First-principles data

compound, space group, case, expt., method, calculated E_gap [eV]
molybdenum trioxide-II, -, +4.5% shear deformation between [100] and [010], "unstrained MoO3 (orthorhombic alpha-MoO3, Pnma): band gap 3.2 eV", r2SCAN+rVV10, 2.23
HgMg2S3, P3m1, on the lattice of PbMg2S3, -, PBE0, 2.27
KNaPH, P3m1, +3% uniaxial strain along [11-20], -, HSEsol, 1.65
ordered Sn0.1Ge0.3Si0.6, Imm2, +1.5% shear deformation between [001] and [010], -, hybrid DFT (HSE06), 0.71
Ca2Ag7AuP4, Pm, +2.4% biaxial strain in the (001) plane, -, hybrid DFT (HSE06), 0.00
NbAg3, Fm-3m, -, -, DFT (r2SCAN), 0.00
RbTlLi2Cd2Te4, C222, -, -, TASK, 2.66
RbAuF6, R-3, +0.5% biaxial strain in the (0001) plane, -, MGGAC, 3.23
stillwellite-type lead borophosphate, -, -, -, DFT (PBEsol), 4.38
C10H6Al2F4N4, C2/m, -, -, HSE06+D3, 4.90
phenacite-type germanium nitride, -, +3.6% shear deformation between [1-100] and [11-20], -, hybrid DFT (HSE06), 3.81
CoGe4, P3_121, -, -, WC, 0.00